Computed values

compound	symmetry	theory	remark	result	expt.
Si3AsP2	C2/m	hybrid DFT (HSE06)	-	calculated minimum direct band gap 2.28 eV; calculated band gap with SOC 2.15 eV; ρ 2.53 g cm⁻³; decomposition energy ΔEd (compound minus competing phases) 7 meV per atom	-
LiAl2TaW2N6	C2221	DFT (r2SCAN)	-	calculated minimum direct band gap 1.56 eV	-
As₂BeGe	Pca2₁	hybrid DFT (HSE06)	-	calculated minimum direct band gap 1.26 eV; calculated band gap with SOC 1.15 eV; ρ 4.88 g cm⁻³; decomposition energy ΔEd (compound minus competing phases) 5 meV per atom	-
La₂O₅Sn	Pnma	hybrid DFT (HSE06)	-	calculated minimum direct band gap 4.70 eV; calculated band gap with SOC 4.61 eV; ρ 6.08 g cm⁻³; decomposition energy ΔEd (compound minus competing phases) 34 meV per atom	-
wurtzite magnesium telluride	-	hybrid DFT (HSE06)	-	calculated minimum direct band gap 3.38 eV	band gap 3.49 eV (β, wurtzite, direct)
chalcopyrite copper aluminium ditelluride	-	hybrid DFT (HSE06)	-	calculated minimum direct band gap 2.21 eV; calculated band gap with SOC 1.99 eV	band gap 2.06 eV, band gap 2.06 eV (approximate)
GeInNO₂	C2/m	hybrid DFT (HSE06)	-	calculated minimum direct band gap 1.92 eV; calculated band gap with SOC 1.52 eV; ρ 6.45 g cm⁻³; decomposition energy ΔEd (compound minus competing phases) 76 meV per atom	-
InGa3As4	P-43m	hybrid DFT (HSE06)	-	calculated minimum direct band gap 1.00 eV	In0.25Ga0.75As (alloy, F-43m): band gap 1.18 eV (film, strained on GaAs, optical measurement)
lithium fluoride (LiF)	P6₃/mmc	hybrid DFT (HSE06)	-	calculated minimum direct band gap 11.51 eV	LiF (Fm-3m): band gap 13.6 eV (direct)
Au2SiS3	Cmce	hybrid DFT (HSE06)	-	calculated minimum direct band gap 3.03 eV	-
O₄RhTa	P2	hybrid DFT (HSE06)	-	calculated minimum direct band gap 2.93 eV; calculated band gap with SOC 2.88 eV	-
Pr3Ta3N8	P21/c	hybrid DFT (HSE06)	4f levels left out	calculated minimum direct band gap 0.46 eV	-
MoO₁₅TaTcW₂	R3c	hybrid DFT (HSE06)	-	calculated minimum direct band gap 2.42 eV	-
KLi₅Nb₆O₁₂	P6₃/mmc	hybrid DFT (HSE06)	-	calculated minimum direct band gap 2.37 eV	-
CdBe4Te5	I-4	r2SCAN+rVV10	-	calculated minimum direct band gap 2.90 eV	-
F₂In₂Mg₆O₁₈Sb₂Zn₅	I4̄	hybrid DFT (HSE06)	-	calculated minimum direct band gap 3.16 eV	-
KAg3Zn2Cl8	Pmn21	hybrid DFT (HSE06)	-	calculated minimum direct band gap 3.90 eV	-
Cd₄SeTe₃	P6₃mc	hybrid DFT (HSE06)	-	calculated minimum direct band gap 1.48 eV; calculated band gap with SOC 1.21 eV	-
Ge5Si67As6	Cm	hybrid DFT (HSE06)	-	calculated minimum direct band gap 0.62 eV; calculated band gap with SOC 0.54 eV; ρ 2.78 g cm⁻³; decomposition energy ΔEd (compound minus competing phases) 35 meV per atom	-
HfMgSc₂Te₆	P3̄1m	r2SCANh	-	calculated minimum direct band gap 1.93 eV; ρ 5.79 g cm⁻³; decomposition energy ΔEd (compound minus competing phases) 29 meV per atom	-
Br₆Cl₆Ge₃Sc₂	P3̄1m	hybrid DFT (HSE06)	-	calculated minimum direct band gap 2.98 eV; calculated band gap with SOC 2.91 eV	-
Al₈Mg₃S₁₀Sc₂Te₈	R3̄m	HSE06+D3	-	calculated minimum direct band gap 3.15 eV; calculated band gap with SOC 2.69 eV; ρ 3.77 g cm⁻³; decomposition energy ΔEd (compound minus competing phases) 47 meV per atom	-
Br₁₉Cs₁₈	P1̄	hybrid DFT (HSE06)	-	calculated minimum direct band gap 2.75 eV	-
(NH₄)₂Cd(NH₃)₂(C₂O₄)Cl₂	P1̄	hybrid DFT (HSE06)	-	calculated minimum direct band gap 5.23 eV; calculated band gap with SOC 5.02 eV	-
BLaO₅Si	P2₁/c	hybrid DFT (HSE06)	-	calculated minimum direct band gap 7.01 eV; ρ 4.60 g cm⁻³; decomposition energy ΔEd (compound minus competing phases) 31 meV per atom	-
Bi2Se2S	Pnma	hybrid DFT (HSE06)	-	calculated minimum direct band gap 1.56 eV	-
LiBiO3	Pccn	DFT (r2SCAN)	-	calculated minimum direct band gap 0.72 eV	optical gap 1.7 eV (diffuse reflectance)
rhodium orthovanadate (RhVO₄)	Cmcm	hybrid DFT (HSE06)	-	calculated minimum direct band gap 2.40 eV; ρ 5.03 g cm⁻³; decomposition energy ΔEd (compound minus competing phases) -52 meV per atom	-
Ge₅Se₄Te	C2/m	HSEsol	-	calculated minimum direct band gap 0.19 eV; ρ 6.01 g cm⁻³; decomposition energy ΔEd (compound minus competing phases) 67 meV per atom	-
Mg₇Mn₂O₁₀	C2	hybrid DFT (HSE06)	-	calculated minimum direct band gap 2.19 eV; ρ 3.97 g cm⁻³; decomposition energy ΔEd (compound minus competing phases) 60 meV per atom	-
HgLi₂O₄Si	Pmn2₁	hybrid DFT (HSE06)	-	calculated minimum direct band gap 3.63 eV	-
AgAl₂NaO₄	P3̄m1	hybrid DFT (HSE06)	-	calculated minimum direct band gap 4.45 eV; calculated band gap with SOC 3.64 eV	-